DFT results

With DFT (r2SCAN), we obtain for Cu2 Pd3 Sr1 [P6/mmm] an average volume per atom of 17.5 A^3/atom. With DFT-PBEsol, we obtain for UFe4Si4 [I4/m] (remark: not the ground state) an average volume per atom of 13.2 A^3/atom. In experiments on C18H8N4O2 (C2/m), the volume is 10.04 Å³/atom (296 K, diffraction). Calculations on C18H8N4O2 [C2/m] with r2SCAN+D3(BJ)-ATM yield an average volume per atom of 9.7 A^3/atom. Experiment gives unstrained SnS (Pnma) a volume of 24.54 Å³/atom (diffraction). Calculations on TlI-type tin monosulfide (-1% equibiaxial strain in (010)) with optB88-vdW yield an average volume per atom of 25.2 A^3/atom.